{"compound": "aluminum orthotantalate", "space_group": "C2/m", "system": "P-1 atomic arrangement with 65% mixed pairs", "method": "PBE", "volume per atom [Å³/atom]": 12.8, "experiment": "AlTaO4 (Pbcn): volume 10.06 Å³/atom (diffraction)"}
{"compound": "bismuth vanadium selenide (BiVSe4)", "space_group": "P-6m2", "method": "MS2", "remark": "doubtful: it includes the strain energy of another functional's geometry", "E_form [eV atom⁻¹]": -0.24}
{"compound": "WTiS2Se2", "space_group": "Cm", "method": "PBE+D3(BJ)", "calculated E_gap [eV]": 0.00}
{"compound": "Al2Te3", "space_group": "P-3m1", "system": "+1.2% uniaxial strain along [11-20]", "method": "PBE+D3(BJ)", "a [angstrom]": 3.982, "lattice parameter c [angstrom]": 9.647, "ρ_calc [g/cm^3]": 5.434, "mean NN distance [angstrom]": 2.736, "shortest Al–neighbor distance in the first coordination shell [angstrom]": 2.686, "longest Al bond length in the first coordination shell [angstrom]": 2.967, "experiment": "unstrained Al2Te3 (defect wurtzite): density 4.5 g/cm³"}